Q: What does r²SCAN give for hexagonal UIrAl (P-62m)?
A: The largest atomic moment is 1.93 μB, the magnetisation is 0.00 T, the size of the spin polarisation at Fermi level is 0.00 % and the lead of parallel spins over the best other order is -10 meV per magnetic atom.
In experiments on it, the ordered moment is 0.93 μB (for U, give or take 0.1, at a low temperature, by neutron diffraction, on a single crystal) and the net moment is 0.32 μB/atom (at a low temperature, by magnetisation measurements, on a single crystal).

Q: What does r²SCANh give for orthorhombic Ba₂MnTiO₅ (Ima2)?
A: The largest atomic moment is 3.62 μB, the magnetisation is 0.00 T and the lead of parallel spins over the best other order is -147 meV per magnetic atom.